compound & symmetry & system & theory & result & measured \\
\hline
Mo5As4 & I4/m & (110) surface, 13.7 Å film & DFT-PBE & average DOS within approximately ±0.2 eV of the Fermi level 0.610 states/eV per atom & - \\
Li$_{2}$Zn$_{2}$PAs & No. 160 & - & DFT-HSE06 & calculated band gap E$_{g}$ 1.8 eV & - \\
AuCu4Al5 & Cm & - & PET-OMat-S (machine-learned potential) & mean atomic volume 15 Å³ per atom & - \\
(100)-oriented Hf$_{4}$CN$_{2}$ surface & No. 139 & 11.2 Å film & DFT (LDA) & specific surface energy 2.0 J m⁻² & - \\
Sn$_{2}$SiGeO$_{8}$ & No. 71 & - & DFT-HSE06 & calculated band gap E$_{g}$ 3.4 eV & - \\
lithium & - & film, in (11$\bar{2}$0) orientation,, about 8 Å thick, with Ag for the outermost Li & DFT (LDA) & average DOS within approximately ±0.2 eV of the Fermi level 0.348 states/eV per atom & - \\
hcp zinc & - & - & PBE+D3(BJ) & mean atomic volume 14 Å³ per atom & volume 15.21 Å³/atom (diffraction) \\
(110)-oriented FeCo$_{3}$B$_{2}$ surface & No. 42 & 7.3 Å film & DFT-r2SCAN & net magnetization 1.1 μ_B/atom & - \\